First-principles data

compound & symmetry & system & method & remark & result & measured \\
\hline
T2-MgAl2C2 & P-3m1 & at 4 GPa & DFT-PBEsol & - & hole mass (harmonic mean over directions) 0.611 m_e & - \\
Hf2NbC2N & P3m1 & - & DFT-PBEsol & - & lowest optical phonon at the zone centre (negative if imaginary) 109.1 cm⁻¹; resistivity from phonons at 300 K (in the basal plane) 39.06 μΩ cm; resistivity from phonons at 300 K (along c) 44.96 μΩ cm; electron-phonon coupling constant λ 0.768; electrons' mean free path at 300 K 3.742 nm & - \\
cooperite (platinous sulfide) & - & - & PET-OMAD-S (machine-learned potential) & - & volume 18.3 Å³ per atom & volume = 18.36 Å³/atom (diffraction) \\
CsCl-type YAu & - & - & DFT-PBEsol & - & transverse speed of sound in a polycrystal 1.833 km/s; elastic Debye temperature 217.5 K & - \\
half-Heusler yttrium platinum antimonide & - & - & DFT (LDA) & - & volume 22.6 Å³ per atom & volume = 23.05 Å³/atom (diffraction) \\
CdCl$_{2}$ (cadmium dichloride) & R-3m, No. 166 & ε_[11-20] = +0.8%, uniaxial & PBE+D3(BJ) & - & energy relative to the unstrained cell 0.130 meV/atom; uniaxial stress, positive in tension 0.332 GPa & - \\
TiN (titanium(III) nitride) & - & - & GFN1-xTB (tight binding) & - & volume 9.2 Å³ per atom & volume = 9.51 Å³/atom (diffraction) \\
PbTiO3 & P4mm & - & GW (G0W0@PBE) & - & calculated smallest direct gap 3.890 eV & - \\
HfTaC$_{2}$ & P4/nmm, No. 129 & - & PET-OMAD-S (machine-learned potential) & - & shear modulus (Hill average) 169.0 GPa; Young's modulus (Hill average) 418.7 GPa; elastic constant C11 483.0 GPa; elastic constant C12 221.8 GPa; elastic constant C13 94.94 GPa; elastic constant C33 613.4 GPa & HfTaC2 (alloy, Fm-3m): Young's modulus = 559.3 GPa \\
A15 V$_{3}$Pt & Pm-3n, No. 223 & - & LAK & - & density of states within about 0.2 eV of the Fermi level 1.303 states/eV per atom & - \\
Ag (metallic silver) & - & under biaxial strain of +1.5% in the (001) plane & DFT (LDA) & - & density of states within about 0.2 eV of the Fermi level 0.252 states/eV per atom; mean Fermi velocity 14.71 10⁵ m/s; Drude plasma energy (mean over directions) 9.415 eV; Drude plasma energy (in the basal plane) 9.422 eV; Drude plasma energy (along c) 9.400 eV; resistivity times mean free path, ρλ (mean over directions) 8.252 10⁻¹⁶ Ω m² & unstrained Ag (Fm-3m): plasma energy = 9 eV, plasma energy = 9.2 eV (Drude fit with constant interband permittivity), plasma energy = 9.12 eV (Drude model) \\
Al$_{2}$BP$_{3}$ & I-4m2, No. 119 & ε_[100] = -1%, uniaxial & DFT-PBEsol & - & lowest optical phonon at the zone centre (negative if imaginary) 116.6 cm⁻¹; mean lattice thermal conductivity at 300 K 44.95 W/(m K); lattice thermal conductivity across the c axis at 300 K 50.47 W/(m K); mean lattice thermal conductivity at 300 K with a single isotope of each element 45.32 W/(m K) & - \\
B1 zirconium(IV) carbide & - & at a pressure of 4 GPa & DFT-PBEsol & - & elastic constant C44 157.8 GPa; Poisson's ratio (Hill average) 0.215; longitudinal speed of sound in a polycrystal 8.457 km/s; transverse speed of sound in a polycrystal 5.093 km/s; elastic Debye temperature 721.8 K & ZrC (Fm-3m) at ambient pressure: Poisson's ratio = 0.196, longitudinal speed of sound = 8.24 km/s (298 K), Debye temperature = 700 K (from elastic constants, per gram-atom of alloy); ZrC (rock salt, Fm-3m) at ambient pressure: C44 = 159.3 GPa (single crystal) \\
HfTaCN & P4/mmm, No. 123 & - & PET-OMAD-S (machine-learned potential) & - & elastic constant C44 100.6 GPa; Poisson's ratio (Hill average) 0.264; longitudinal speed of sound in a polycrystal 5.763 km/s; transverse speed of sound in a polycrystal 3.263 km/s; elastic Debye temperature 483.1 K & - \\
Li$_{2}$AuSn & F-43m, No. 216 & - & DFT-PBEsol & - & elastic constant C44 53.35 GPa; Poisson's ratio (Hill average) 0.310 & - \\
Ti2CN & P-6m2 & - & optB88-vdW & - & volume 11.6 Å³ per atom & - \\
TiRhCoAl & P4mm, No. 99 & - & LDA (VWN) & - & density of states within about 0.2 eV of the Fermi level 0.630 states/eV per atom; mean Fermi velocity 2.667 10⁵ m/s & - \\
LiCu & P4/mmm & - & PET-OMAD-S (machine-learned potential) & - & elastic Debye temperature 262.5 K & - \\
rocksalt sodium fluoride & - & - & DFT (LDA) & - & bulk modulus 63 GPa & bulk modulus = 48.2 GPa (single crystal, 300 K, from measured single-crystal elastic constants) \\
alpha-NbPd$_{3}$ & - & - & DFT-PBEsol & - & density 11.45 g/cm³; mean distance to the nearest neighbour 2.740 Å; lattice constant a 3.875 Å; lattice constant c 7.964 Å; mean distance from the Pd site to its 12 nearest neighbours 2.765 Å & a = 3.895, c = 7.913 Å (D022) \\
ordered Sc$_{0.5}$Al$_{0.5}$N & R-3m, No. 166 & under biaxial strain of -0.8% in the (0001) plane & SevenNet-l3i5 (machine-learned potential) & - & volume 9.9 Å³ per atom & - \\
ordered Cd$_{0.5}$Hg$_{0.5}$Se & R3m, No. 160 & - & PET-OMAD-S (machine-learned potential) & - & shear modulus (Hill average) 14.20 GPa; Young's modulus (Hill average) 38.97 GPa; elastic constant C11 75.31 GPa; elastic constant C12 41.54 GPa; elastic constant C13 36.07 GPa; elastic constant C33 78.42 GPa & - \\
YScN$_{2}$ & P-4m2, No. 115 & - & DFT (LDA) & - & mean electron effective mass 0.72 electron masses & - \\
B$_{2}$NP & P3m1, No. 156 & ε_[1-100] = +1.6%, uniaxial & PBEsol on HSE06 bands with spin–orbit coupling & doubtful & electron mobility at 300 K (mean over directions) 383.0 cm²/(V s); electron mobility at 300 K (along the stress) 261.9 cm²/(V s); electron mobility at 300 K (across the stress, on average) 443.5 cm²/(V s); hole mobility at 300 K (mean over directions) 495.2 cm²/(V s); hole mobility at 300 K (along the stress) 340.9 cm²/(V s); hole mobility at 300 K (across the stress, on average) 572.4 cm²/(V s) & - \\
rocksalt stannous telluride & Fm-3m, No. 225 & - & DFT-PBEsol & - & longitudinal speed of sound in a polycrystal 3.668 km/s; transverse speed of sound in a polycrystal 2.154 km/s; elastic Debye temperature 226.1 K & longitudinal speed of sound = 3005 m/s, transverse speed of sound = 1838 m/s, or 1.838 km/s, Debye temperature = 139 K (high-temperature constant value) \\
zinc-blende GaP & F-43m & +2.4% biaxial strain in the (001) plane, other dimensions held & DFT (LDA) & - & calculated smallest direct gap 1.190 eV & unstrained GaP (F-43m): smallest direct gap = 2.74 eV (approximate) \\
KNaF2 & P4/mmm & - & DFT-PBE & - & energy of mixing from NaF and KF in the Fm-3m structure 77.05 meV/atom & - \\
B$_{3}$P$_{2}$N & Imm2, No. 44 & - & DFT-PBE & - & volume 9.7 Å³ per atom & - \\
BaMg$_{2}$ & P6$_{3}$/mmc, No. 194 & - & DFT (LDA) & - & volume 30.9 Å³ per atom & volume = 34.04 Å³/atom (293 K, diffraction) \\
ZrTaGe2 & R-3m & - & DFT-PBE & - & elastic Debye temperature 316.7 K & - \\
ordered Sc$_{0.5}$In$_{0.5}$N & P4/mmm, No. 123 & under biaxial strain of -3% in the (001) plane & PET-OMat-S (machine-learned potential) & - & energy relative to the unstrained cell 25.40 meV/atom; mean in-plane stress, positive in tension -11.99 GPa & - \\
NaInO$_{2}$ (sodium indate) & P6$_{3}$/mmc, No. 194 & - & DFT-PBEsol & doubtful & hole mass (harmonic mean over directions) 1.954 m_e & - \\